Computed values

Formula	Symmetry	System	observed	Theory	Remark	Result
AgLuS2	R-3m	-	-	vdW-DF	-	volume 22.2 Å³ per atom
Ba2TiSnO6	P4mm	-	-	DFT-PBEsol	-	calculated band gap 2.73 eV
LaScO3	P3m1	keeping the LaLuO3 lattice	unstrained LaScO3 (Pnma): band gap = 6.0 eV (onset of optical conductivity)	HSEsol	-	calculated smallest direct gap 5.105 eV
Ag2CuSn	Fm-3m	-	-	MS2	doubtful: it includes the strain energy of another functional's geometry	energy of formation 0.06 eV per atom